Calculated properties

Formula  Symmetry  System  experimental value  Functional  Remark  Result
AgGaS₃Zn  P2₁, No. 4  -  -  r2SCAN+rVV10  -  change of the mean refractive index with pressure 2.15 10⁻³ per GPa; largest stress-optic coefficient 26.51 per TPa; largest acousto-optic figure of merit for longitudinal sound 4.17 10⁻¹⁵ s³/kg; largest Brillouin figure n⁷p²/ρv 232 10⁻⁹ m² s/kg
BBaF₂GaO₃  P-62c, No. 190  -  -  HSE06  -  calculated least direct gap 7.49 eV
cubic boron arsenide  F-43m, No. 216  -  smallest direct gap 4.12 eV (zinc blende, 300 K, spectroscopic ellipsometry), density 5.22 g/cm³ (zincblende, 300 K)  r2SCANh  -  calculated least direct gap 3.98 eV; density 5.24 g/cm³; energy above competing phases 7 meV/atom
Nb13In3  Amm2  -  -  r2SCAN  -  density 8.62 g/cm³; energy above competing phases 53 meV/atom; cohesive energy 5.69 eV/atom; states at Fermi level 0.91 per eV per atom
SrGeTeO6  P312  gap: own  -  PBEsol, with independent particles  -  highest principal long-wave refractive index 1.98; energy of the single oscillator that stands for its dispersion 8.0 eV
kesterite-type CZTS  -  temperature: 300, mass of: Cu, mass: 54.7  -  Boltzmann equation in PET-MAD, on a structure that the potential relaxed and DFT didn't, with Cu's mass set to 54.7  -  share of the lattice thermal conductivity that is tunnelling between modes at 300 K by the Boltzmann equation in a learned potential, with one element's mass changed 2.00 %; share of the heat-carrying phonons' scattering that is by four-phonon collisions at 300 K by the Boltzmann equation in a learned potential, with one element's mass changed 20.0 %; free path beyond which half of the heat is carried at 300 K by the Boltzmann equation in a learned potential, with one element's mass changed 175.4 nm; lattice thermal conductivity along a at 300 K by the Boltzmann equation in a learned potential, with one element's mass changed 7.65 W/(m K); lattice thermal conductivity along b at 300 K by the Boltzmann equation in a learned potential, with one element's mass changed 7.65 W/(m K); lattice thermal conductivity along c at 300 K by the Boltzmann equation in a learned potential, with one element's mass changed 7.91 W/(m K)
YPdZn  P-62m  -  -  anisotropic Eliashberg theory in r2SCAN  -  superconducting temperature by anisotropic Eliashberg theory in r2SCAN 2.8 K
Ag₂GaInO₄  C2/m, No. 12  wavelength: 355, thickness: 2000, diameter: 80, bias: 5, gap: HSE06, bands: semilocal, hole mobility: 12  -  a device simulation on DFT inputs  with an input set by hand  mobility of holes in the photodiode 12.0 cm²/(V s)
C₃W₂Y₂ (31-1)  C2/m, No. 12  -  -  r2SCAN  -  work function 3.48 eV
Ce₂NiPtSn₂  Pmc2₁, No. 26  -  -  r2SCAN  the magnetic order is undecided  largest atomic moment 0.94 μB; magnetisation 0.00 T; size of the spin polarisation at Fermi level 0.00 %; lead of parallel spins over the best other order -3 meV per magnetic atom
graţianite (Bi₂MnS₄)  -  -  -  r2SCAN+rVV10  -  largest atomic moment 4.33 μB; magnetisation 0.00 T; lead of parallel spins over the best other order -16 meV per magnetic atom
AlBF₂O₃Sr  P-62c, No. 190  -  -  r2SCAN  -  lattice thermal conductivity in its best direction at 300 K by the Boltzmann equation in r2SCAN 1.95 W/(m K)
Cr5Se8  C2/m  -  -  r2SCAN  -  volume 20.5 Å³ per atom
AlCu₂GaTe₄ (101)  I-4, No. 82  -  -  r2SCAN+rVV10  -  surface energy 0.55 J/m²
Al₅As₃Se₃  Pmm2, No. 25  -  -  a thermal average over PBEsol's bands (fitted to HSE06's, with spin-orbit coupling)  -  holes' conductivity mass on HSE06's bands 1.092 mₑ
ordered HfGe₀.₂₅Si₀.₇₅  P2₁/m, No. 11  -  -  r2SCAN  -  volume 17.2 Å³ per atom
GeNaO₅Sb (10-1)  C2/c, No. 15  -  -  r2SCAN+rVV10  -  surface energy 1.50 J/m²
As₂Ba₂Zn (120)  Ibam, No. 72  -  -  r2SCAN  -  surface energy 0.51 J/m²
AsCuGeS  R3m, No. 160  -  -  Boltzmann equation in the hybrid HSE06  -  share of the lattice thermal conductivity that is tunnelling between modes at 300 K by the Boltzmann equation in HSE06 0.75 %; ratio of the best direction's lattice thermal conductivity to the worst's at 300 K by the Boltzmann equation in HSE06 1.39; lattice thermal conductivity in its worst direction at 300 K by the Boltzmann equation in HSE06 9.37 W/(m K); mean width of the phonons, as a share of their frequency, in HSE06 at 300 K 1.4 %; mean lattice thermal conductivity at 300 K by the Boltzmann equation in HSE06 11.78 W/(m K)
Ba₂HgS₃  Pnma, No. 62  -  -  r2SCAN+rVV10  -  volume 27.9 Å³ per atom
HfRb₂S₃ (120)  Pnma, No. 62  -  -  r2SCAN+rVV10  -  surface energy 0.41 J/m²
CaCuFS  P4/nmm, No. 129  temperature: 300, bands: hse06, carriers: electrons, doping: 19  -  strained cells' levels (r2SCAN, without spin-orbit coupling)  -  electrons' deformation potential 4.1 eV
InLa₂ (10-12)  P6₃/mmc, No. 194  -  -  PBEsol  -  surface energy 0.84 J/m²
La₂ZnTiO₆ (lanthanum zinc titanate)  P2₁/c, No. 14  -  -  HSE06  -  energy of formation -3.12 eV per atom
Rh2HfSi  Cmcm  (131) surface  -  r2SCAN  -  work function 4.25 eV
BiInTi₆ (221)  Pm-3, No. 200  -  -  r2SCAN  -  work function 3.79 eV
BaIn₄Te₇  Pmn2₁, No. 31  -  -  r2SCAN+rVV10, without spin-orbit coupling, over all directions  -  mean electron mass 0.38 electron masses
AlB₂O₆Sc  R-3, No. 148  -  -  r2SCAN  -  calculated band gap 4.97 eV
CuTiV (110)  P4/nmm, No. 129  -  -  r2SCAN  -  surface energy 2.07 J/m²
BiCu3S3  P212121  -  -  an optimally tuned hybrid (PBE-based, with a spin-orbit correction)  -  calculated excess of the least direct gap over the band gap, by the optimally tuned hybrid 0.12 eV
huebnerite manganese tungstate  -  -  size of the birefringence 0.13 (hübnerite, single crystal, at 589 nm), refractive index 2.22 (huebnerite, at 589 nm)  HSE06, on the structure from r2SCAN+U, of the electrons alone, at long wavelengths  -  birefringence 0.144; refractive index 2.171
wurtzite-kesterite Ag₂S₄SiZn  -  -  -  ensemble Monte Carlo (on r2SCAN's valleys corrected by HSE06)  -  mean velocity of electrons over their first 50 nm at 100 kV/cm 2.12 10⁷ cm/s; drift velocity of electrons at 100 kV/cm 1.44 10⁷ cm/s